DFT (PBE) predicts that TiZn (R-3m) has an average DOS within approximately ±0.2 eV of the Fermi level of 0.714 states/eV per atom and a mean magnitude of the group velocity on the Fermi surface of 3.659 10⁵ m/s.

DFT (LDA) gives Ru2FeV (Fm-3m, #225) an average DOS within approximately ±0.2 eV of the Fermi level of 1.122 states/eV per atom, a mean magnitude of the group velocity on the Fermi surface of 2.948 10⁵ m/s, a spin polarization near the Fermi level of -12.15 % and a maximum local spin moment of 2.724 μ_B.

SCAN gives RhCo2Ag (P3m1) an average DOS within approximately ±0.2 eV of the Fermi level of 0.679 states/eV per atom, a mean magnitude of the group velocity on the Fermi surface of 4.134 10⁵ m/s, a spin polarization near the Fermi level of -49.30 % and a maximum local spin moment of 2.024 μ_B.

DFT (r2SCAN) predicts that fcc gold has an average DOS within approximately ±0.2 eV of the Fermi level of 0.271 states/eV per atom, a mean magnitude of the group velocity on the Fermi surface of 14.22 10⁵ m/s, a VRH shear modulus G of 18.80 GPa, a Hill Young's modulus EH of 54.20 GPa, an elastic modulus C11 of 169.7 GPa and an elastic modulus C12 of 147.4 GPa. Experiment gives it a shear modulus of 27 GPa, a Young's modulus of 79 GPa (fcc, 293 K, annealed), a C11 of 186 GPa (fcc) and a C12 of 162 GPa (cubic, 298 K).

DFT (PBE) gives Hf2HF (P-4m2) (at 6 GPa) an average DOS within approximately ±0.2 eV of the Fermi level of 0.486 states/eV per atom and a mean magnitude of the group velocity on the Fermi surface of 3.365 10⁵ m/s.

DFT (r2SCAN) predicts that GdPt3 (Pm-3m, #221) has an average DOS within approximately ±0.2 eV of the Fermi level of 0.646 states/eV per atom, a mean magnitude of the group velocity on the Fermi surface of 4.256 10⁵ m/s, a spin polarization near the Fermi level of 0.68 % and a maximum local spin moment of 6.793 μ_B.

DFT (PBE) predicts that Mn2Ag4GaSi (R-3m, #166) has an average DOS within approximately ±0.2 eV of the Fermi level of 0.331 states/eV per atom, a spin polarization near the Fermi level of -14.11 % and a maximum local spin moment of 3.776 μ_B.

PBE+D3(BJ) gives TiMoS4 (P2/m) (+2% biaxial strain in the (001) plane) an average DOS within approximately ±0.2 eV of the Fermi level of 0.600 states/eV per atom, an E_strained − E_unstrained of 7.178 meV atom⁻¹ and an average in-plane normal stress (+ tensile, − compressive) of 3.264 GPa.

DFT (LDA) gives Pd2SeTe (P-6m2, #187) ((0001) in-plane biaxial strain of +1%) an average DOS within approximately ±0.2 eV of the Fermi level of 0.567 states/eV per atom.

DFT (PBEsol) predicts that simple cubic antimony (pressure: 8 GPa) (remark: doubtful) has an average DOS within approximately ±0.2 eV of the Fermi level of 0.426 states/eV per atom.

RPBE predicts that HfTiSi4 (F222, #22) has an average DOS within approximately ±0.2 eV of the Fermi level of 0.348 states/eV per atom.

DFT (PBE) predicts that a sheet of CuAlPBr (remark: doubtful) has an average DOS within approximately ±0.2 eV of the Fermi level of 0.511 states/eV per atom.